Crystal & Space group & Case & Functional & Remark & Highest optical phonon frequency at Γ [cm^-1] & measured \\
\hline
Al5GaP6 & P3m1, #156 & on the lattice of GaAl5As6 & DFT (PBE) & without LO-TO splitting & 413 & - \\
Ir3Cr & Pm-3m, #221 & - & DFT (PBEsol) & without LO-TO splitting & 188 & - \\
C & Fd-3m & +1.5% biaxial strain in the (001) plane & DFT (PBEsol) & without LO-TO splitting & 1281 & unstrained C (diamond, Fd-3m): highest zone-centre phonon = 1332 cm⁻¹ (single crystal, T2g, Raman) \\
PtSSe & P-6m2, #187 & - & PBE+D3(BJ) & without LO-TO splitting & 294 & - \\
ordered Sc0.5In0.5N & R-3m, #166 & at 4 GPa & DFT (PBEsol) & without LO-TO splitting & 596 & - \\
Ba2ZrNbO6 & P4/mmm & - & SevenNet-0 (machine-learned potential) & without LO-TO splitting & 595 & - \\
Bi2LaO4Cl & P4/mmm, #123 & - & PBEsol+D3(BJ) & without LO-TO splitting & 525 & - \\
indium monosulfide & Pnnm, #58 & - & DFT (PBE) & without LO-TO splitting & 319 & highest zone-centre phonon = 317.6 cm⁻¹ (single crystal, 300 K, Raman scattering) \\